Formula  Symmetry  System  expt.  Functional  Result
tetragonal TiSrO3  I4/mcm, no. 140  -1% [001] uniaxial strain  unstrained TiSrO3 (I4/mcm): a = 5.511, c = 7.796 Å (diffraction); unstrained TiSrO3 (Pm-3m): density 5.13 g/cm³ (synthetic)  PBEsol  lattice constant a 5.503 Å; lattice constant c 7.731 Å; density 5.205 g/cm³; mean distance to the nearest neighbour 2.080 Å; shortest distance from O to its first shell of neighbours 1.933 Å; longest distance from O to its first shell of neighbours 1.953 Å
double perovskite Cs2AgInBr6  Fm-3m  -  -  r²SCAN  volume 33.9 Å³ per atom
Al8P3As5  R3m  +2% biaxial strain in the (0001) plane, other dimensions held  -  PBEsol  computed smallest direct gap 1.769 eV
GaAlSc4N6  C2/m, no. 12  biaxially strained by +2.4% in the (001) plane  -  r²SCAN  computed smallest direct gap 1.865 eV